ScCrV₂O₆ (scandium chromium vanadium oxide) (No. 73) was studied in r²SCAN+U, where its average volume per atom equals 11 Å3/atom. Within r2SCAN, Ce3Ni2Si2N3 (I4/mmm) is found to have a mass per unit volume of 7.07 g/cm3, an energy above the lowest-energy combination of other phases of 4 meV atom⁻¹, a cohesive energy of the solid of 5.80 eV/atom and a N(EF) of 0.72 per eV per atom. Within r2SCAN, GeTc₂O₆ (No. 162) is found to have a net magnetization of 0.0 Bohr magnetons per atom. LaNi3Pt2 (Cmmm) was studied in r2SCAN, where its maximum local moment m_max equals 0.62 μ_B, its magnetization equals 0.20 T, its modulus of the electron spin polarization P(EF) equals 49 % and its FM stabilisation energy against the most favourable competing order equals 22 meV per magnetic atom. V₃Sb₂ (vanadium antimonide) (No. 166) was studied in PBEsol, where its computed electronic band gap equals 0.0 eV. In the lab, it shows a band gap of 0 eV (a metal, no gap). Within r²SCAN+rVV10, Tl3VSe4 (I-43m) is found to have a computed min. direct gap of 1.76 eV. Within r²SCAN+rVV10, Mn₄CrS₅ (manganese chromium sulfide) (No. 20) is found to have a mass per unit volume of 3.46 g/cm3, an energy above the lowest-energy combination of other phases of 78 meV atom⁻¹ and a cohesive energy of the solid of 4.29 eV/atom. Li₂SnSe₃ (lithium tin selenide) (No. 148) was studied in r²SCAN+rVV10, where its computed min. direct gap equals 1.34 eV. Within PBE, V₂CP MAX phase is found to have an average volume per atom of 11 Å3/atom. LiBe₅H₁₁ (lithium beryllium hydride) (No. 20) (species: H2, start: crystal) was studied in r2SCAN (remark: the crystal is unstable), where its ΔE for H₂ release equals 0.21 eV per molecule. CuGaO2 (Pna21) was studied in HSE06, where its computed min. direct gap equals 1.75 eV. When it is measured, the band gap is 1.47 eV (powder, diffuse reflectance absorption edge). MoO(PO₄) (No. 85) was studied in r²SCAN+U+rVV10, where its computed electronic band gap equals 2.0 eV. Mg₂TaVO₆ (magnesium tantalum vanadium oxide) (No. 146) was studied in PBE, where its mass per unit volume equals 5.74 g/cm3, its energy above the lowest-energy combination of other phases equals 45 meV atom⁻¹ and its cohesive energy of the solid equals 6.16 eV/atom. half-Heusler TiCoAs (No. 216) was studied in HSE06, where its computed electronic band gap equals 1.8 eV. Within PBE, FeCoPt (I4mm) is found to have a net magnetization of 1.6 Bohr magnetons per atom. Within r²SCAN+U, Co2Mn3F10 (C2/m) is found to have an enthalpy of formation of -2.7 eV/atom. Within r2SCAN, Be₁₂C₃N₄ (No. 146) is found to have an enthalpy of formation of -0.7 eV/atom. Rb₂AgCl₄ (rubidium silver chloride) (No. 139) was studied in HSE06, where its mass per unit volume equals 3.31 g/cm3 and its energy above the lowest-energy combination of other phases equals 28 meV atom⁻¹. Within HSE06, skutterudite iridium triarsenide is found to have a computed electronic band gap of 0.8 eV. Within r2SCAN, Gd₄Th₃O₁₂ (gadolinium thorium oxide) (No. 2) is found to have a maximum local moment m_max of 6.86 μ_B, a magnetization of 0.00 T and a FM stabilisation energy against the most favourable competing order of -2 meV per magnetic atom. Cr₇B₁₀ (chromium boride) (No. 65) was studied in r2SCAN, where its net magnetization equals 0.0 Bohr magnetons per atom. Rb₂Al₂H₃ (rubidium aluminum hydride) (No. 12) was studied in r2SCAN, where its net magnetization equals 0.0 Bohr magnetons per atom. MnTiO3 (R3c) was studied in r²SCAN+U, where its computed min. direct gap equals 2.43 eV. the Ce-Mo-Fe compound CeMo₂Fe₁₀ (No. 71) was studied in r2SCAN, where its average volume per atom equals 14 Å3/atom.